Computed values

YAlC(150) surface in No. 63 was studied in DFT-r2SCAN, where its vacuum work function equals 3.47 eV.
Hf$_{2}$PSe$_{2}$ in No. 166 was studied in r²SCAN+rVV10, where its rigidity modulus equals 33 GPa and its Young's modulus (Y) equals 82 GPa.
Within DFT-HSE06, KAlO2 in Fd-3m is found to have a calculated direct band gap of 4.56 eV.
ordered Cd$_{0.2}$Zn$_{0.8}$Se$_{0.8}$S$_{0.2}$(100) surface in No. 44 was studied in the study of adsorption in HSE06+D4 (starting from r²SCAN's structures), where its HSE06-D4 adsorption energy of CO equals -0.38 eV.
Ba$_{2}$YNbO$_{6}$ in No. 225 was studied in DFT-HSE06, where its electron Fermi-surface complexity factor calculated with the HSE06 hybrid functional equals 6.4, its minimum eigenvalue of the electron effective mass tensor at the HSE06 level equals 0.77 m_e, its effective mass m* of electrons along the axis of largest mass from the HSE06 hybrid functional equals 0.77 m_e, its minimum same-k energy spacing from the lowest conduction band to the next near the conduction band minimum in HSE06 equals 0.00 eV, its assured Fermi surface complexity factor for electrons from HSE06 equals 4.4 and its assured m*$_{DOS}$,e (HSE06) equals 2.05 m_e.
PbC2O4 in P-1 was studied in r²SCAN+rVV10, where its rigidity modulus equals 15 GPa and its Young's modulus (Y) equals 39 GPa.
MgPt$_{7}$(111) surface in No. 225 was studied in DFT-r2SCAN, where its surface formation energy equals 1.63 J m⁻².
The (210) surface of ZrNbP in Pnma was studied in DFT-r2SCAN, where its r2SCAN-calculated hydrogen adsorption energy ΔE_H equals -1.25 eV, its energy of adsorption of OH (r²SCAN meta-GGA) equals -2.17 eV and its E$_{ads}$(H) − E$_{ads}$(OH) (r²SCAN) equals 0.92 eV.
The (110) surface of Li3Pt3As2 in I213 was studied in the study of adsorption in HSE06+D4 (starting from r²SCAN's structures), where its S adsorption energy (HSE06+D4) equals -1.239 eV.
Ho$_{3}$ONSe$_{2}$ in No. 12 was studied in DD-RSH-CAM (remark: 4f levels left out), where its calculated difference between the lowest direct and fundamental band gaps (E$_{dir}$ − E$_{g}$) in DD-RSH-CAM equals 0.00 eV.
spinel Sn3N4 in Fd-3m was studied in DFT-r2SCAN, where its total magnetic moment per atom equals 0.00 μB/atom.
delafossite CuFeO2 in R-3m was studied in r²SCAN+U, where its total magnetic moment per atom equals 0.00 μB/atom. As measured, it has a saturation moment per atom of 1.25 μB (delafossite, rhombohedral, powder, in a saturating field, 8 K, pulsed-field magnetization).